Calculated properties

Q: What does PBE0@PBE give for the (0001) surface of phenacite-type Ge3N4 (4.6 Å slab)?
A: The electron affinity is 5.00 eV.

Task: estimate the r2SCAN meta-GGA result for a neutral tin-on-zinc antisite defect (Sn_Zn) in a sheet of Sn2ZnO3 (calculated in a cell of 36 atoms) (remark: doubtful: it relaxed to a cell whose proportions differ from the given one's by over 8%).
Answer: electron affinity 2.76 eV

Q: What does DFT-LDA give for an isolated sheet of tetradymite-type Sb2SeTe2 (3 monolayers)?
A: The electron affinity is 4.71 eV.

Q: What does vdW-DF-cx give for a (110)-oriented film of BP (~10 Å thick, outermost P replaced by N)?
A: The electron affinity is 4.26 eV.

Task: estimate the DFT-LDA result for the (11-20) surface of InGaNAs [P3m1] (3.5 Å film).
Answer: electron affinity 4.11 eV

Q: What does BLYP+D3 give for the (11-20) surface of CaZnO2 [R-3m] (4.8 Å film)?
A: The electron affinity is 2.16 eV.

Q: What does DFT (PBE) give for the (010) surface of MgSiP2 [Pna21, No. 33] (12.1 Å slab)?
A: The electron affinity is 3.93 eV.

Task: estimate the revTPSS result for a sheet of WMoTe4 [Pmma] (1 layer).
Answer: electron affinity 3.72 eV

Task: estimate the DFT (PBE) result for the (11-20) surface of InAlPSb [P3m1, No. 156] (8.5 Å slab).
Answer: electron affinity 3.94 eV

Q: What does DFT-LDA give for an isolated sheet of SnPtS4 [P2/m, No. 10] (1 monolayer)?
A: The electron affinity is 5.05 eV.

Q: What does RPBE give for the (110) surface of hawleyite (CdS) (18.7 Å slab)?
A: The electron affinity is 4.44 eV.
Measurements on CdS (P63mc) find an electron affinity of 4.8 eV (single crystal, photoemission).

Task: estimate the PBEsol+D3 result for the (11-20) surface of InN (10.7 Å slab).
Answer: electron affinity 4.91 eV
Experimentally, InN (P63mc) has an electron affinity of 5.8 eV (approximate).

Task: estimate the HSE06@PBE result for the (0001) surface of ilmenite LiNbO3 (4.7 Å slab).
Answer: electron affinity 1.76 eV
When LiNbO3 (R3c) is measured, the electron affinity is 1.5 eV.

Task: estimate the DFT (PBE) result for the (110) surface of TiO2(B) [C2/m, No. 12] (7.2 Å slab).
Answer: electron affinity 4.47 eV
When TiO2 (phase not stated) is measured, the electron affinity is 4.8 eV (single crystal, (110) face, derived from measured work function minus bulk Fermi level depth, UPS and conductivity).

Q: What does RPBE+D3 give for an isolated sheet of Al2PCl [Pmn21, No. 31] (1 monolayer)?
A: The electron affinity is 5.29 eV.

Q: What does BLYP+D3(BJ) give for the (010) surface of SiO2 [Cc, No. 9] (8.8 Å slab)?
A: The electron affinity is 4.66 eV.
Experiment gives SiO2 (phase not stated) an electron affinity of 0.9 eV.